Computed values

crystal; symmetry; lab value; method; volume [Å³ per atom]
RbLuSe2; R-3m; volume 29.06 Å³/atom (153 K, diffraction); MACE-MPA-0 (machine-learned potential); 30.0
WMoC; P3m1; -; PET-OMAD-S (machine-learned potential); 12.3
LiSc; C2/m; -; DFT-PBEsol; 20.7
SiC3; P-4m2; -; DFT-PBEsol; 7.9
Ti2TaVGe2Si6; C2; -; DFT-PBEsol; 14.0
SnSi2Ge3; P3m1; -; DFT-PBEsol; 23.7
Zr2IrPdNi4Si8; Pm; -; DFT-PBEsol; 14.0
Cs2NaAgF6; I4/mmm; -; SCAN; 17.3
TiS3; P2_1/m; volume 18.12 Å³/atom (293 K, diffraction); PBE+D3(BJ); 17.8
GeCSi6; Pm; -; GFN1-xTB (tight binding); 19.0
PtTe; R-3m; volume 22.65 Å³/atom (diffraction); PET-MAD-S 1.6 (machine-learned potential); 23.6
Hf3TiAuZn; Cm; -; PET-OMat-S (machine-learned potential); 19.3
WC-type NbN; -; volume 10.44 Å³/atom (diffraction); DFT-PBE; 10.9
fergusonite YNbO4; C2/c; volume 12.36 Å³/atom (diffraction); r2SCAN+D3(BJ)-ATM; 12.2
NbW2Mo3; Cmm2; -; DFT-PBE; 16.3
PtAg3Cu4; R3m; -; DFT-PBEsol; 13.9